Computed values

Q: What does PET-OMAD-S (machine-learned potential) give for 2H-silicon carbide (+0.75% biaxial strain parallel to (112̄0))?
A: The volume is 10.5 Å³ per atom.
Experimentally, unstrained SiC (P63mc) has a volume of 10.34 Å³/atom (diffraction).

Q: What does DFT-PBEsol give for η-AuSn₄ [Ccce, #68]?
A: The volume is 24.9 Å³ per atom.
Experimentally, AuSn4 (Aea2) has a volume of 24.84 Å³/atom (diffraction).